DFT results

r2SCAN gives Na2AgIn2 in R-3m a shear modulus of 15 GPa and a Young's modulus of 39 GPa.

r2SCAN predicts that UAu4 in I4/m has a shear modulus of 21 GPa and a Young's modulus of 59 GPa.

r2SCAN+rVV10 predicts that yttrium carbodiimide in R-3c, rhombohedral has a shear modulus of 21 GPa and a Young's modulus of 58 GPa.

r2SCAN predicts that NaMg6GaO8 in P4/mmm, tetragonal has a shear modulus of 120 GPa and a Young's modulus of 288 GPa.

r2SCAN gives Sc2Pt in Pnma, orthorhombic a shear modulus of 29 GPa and a Young's modulus of 78 GPa.

r2SCAN predicts that La2Pt7In12 in P-6, hexagonal has a shear modulus of 21 GPa and a Young's modulus of 59 GPa.

r2SCAN+rVV10 gives PtIn31Sb32 in P-43m, cubic a shear modulus of 16 GPa and a Young's modulus of 44 GPa.

r2SCAN gives MgHg2Cd2Te5 in I-4m2, tetragonal a shear modulus of 14 GPa and a Young's modulus of 37 GPa.

r2SCAN+rVV10 predicts that Hg8Cd7NbTe8Se8 in P1, triclinic has a shear modulus of 11 GPa and a Young's modulus of 31 GPa.

r2SCAN predicts that Zr2MoIn in P4/mmm, tetragonal has a shear modulus of 48 GPa and a Young's modulus of 127 GPa.

r2SCAN+rVV10 predicts that Eu3InO in Pm-3m has a shear modulus of 26 GPa and a Young's modulus of 68 GPa.

PBEsol gives Sc16Cu32Ga15N in Im-3m, cubic a shear modulus of 37 GPa and a Young's modulus of 100 GPa.

r2SCAN gives LaAuO2 in R-3m, rhombohedral a shear modulus of 20 GPa and a Young's modulus of 55 GPa.

r2SCAN+rVV10 predicts that Cs8CuAu8I16Br7 in P1 has a shear modulus of 6 GPa and a Young's modulus of 16 GPa.

r2SCAN predicts that Pt5Ge2 in C2/c, monoclinic has a shear modulus of 55 GPa and a Young's modulus of 151 GPa.

r2SCAN+D4 gives Zn(NO3)2·2H2O in P2_1/c, monoclinic a shear modulus of 17 GPa and a Young's modulus of 43 GPa.

r2SCAN gives Sc16HfCo24Ir7 in C2/m, monoclinic a shear modulus of 51 GPa and a Young's modulus of 138 GPa.

r2SCAN predicts that scandium disilicate in P-1, triclinic has a shear modulus of 60 GPa and a Young's modulus of 150 GPa. In the lab, Sc2Si2O7 (beta (type C), C2/m) shows a Young's modulus of 229 GPa (ceramic, 300 K, nanoindentation).

r2SCAN gives Ba3Mg4Sn4 in Immm, orthorhombic a shear modulus of 31 GPa and a Young's modulus of 73 GPa.

r2SCAN+rVV10 gives calcium molybdate in I4_1/amd, tetragonal a shear modulus of 30 GPa and a Young's modulus of 81 GPa. Experimentally, CaMoO4 (I41/a) has a Young's modulus of 103 GPa. Experimentally, CaMoO4 (powellite, I41/a) has a shear modulus of 39.9 GPa (single crystal, 298 K, isotropic average).

r2SCAN gives Y3Ag4Zn4 in Immm, orthorhombic a shear modulus of 26 GPa and a Young's modulus of 71 GPa.

r2SCAN+rVV10 predicts that CoSnF6 in R-3, rhombohedral has a shear modulus of 29 GPa and a Young's modulus of 68 GPa.

r2SCAN predicts that Ta3NbC4 in Cmmm, orthorhombic has a shear modulus of 228 GPa and a Young's modulus of 558 GPa.

PBEsol gives Hf3GaN in Cmcm a shear modulus of 102 GPa and a Young's modulus of 255 GPa.

r2SCAN+rVV10 predicts that magnesium antimonide in Ia-3, cubic has a shear modulus of 21 GPa and a Young's modulus of 55 GPa. As measured, Mg3Sb2 (P-3m1) has a shear modulus of 15.7 GPa (resonant ultrasound spectroscopy) and a Young's modulus of 41 GPa (approximate value).

r2SCAN predicts that NbW4 in C2/m has a shear modulus of 133 GPa and a Young's modulus of 347 GPa.

r2SCAN predicts that Sc2OsPb in P4/mmm, tetragonal has a shear modulus of 38 GPa and a Young's modulus of 101 GPa.

PBEsol predicts that La11Au12Bi16Sb in P-4, tetragonal has a shear modulus of 36 GPa and a Young's modulus of 93 GPa.

r2SCAN+rVV10 gives K2CaPbO4 in P2/c, monoclinic a shear modulus of 46 GPa and a Young's modulus of 117 GPa.

r2SCAN predicts that PrCo4B in P6/mmm, hexagonal has a shear modulus of 70 GPa and a Young's modulus of 182 GPa.

r2SCAN gives KCaP3O9 in P-6c2, hexagonal a shear modulus of 22 GPa and a Young's modulus of 58 GPa.

r2SCAN gives Zr4Al3C6 in P6_3/mmc, hexagonal a shear modulus of 167 GPa and a Young's modulus of 396 GPa.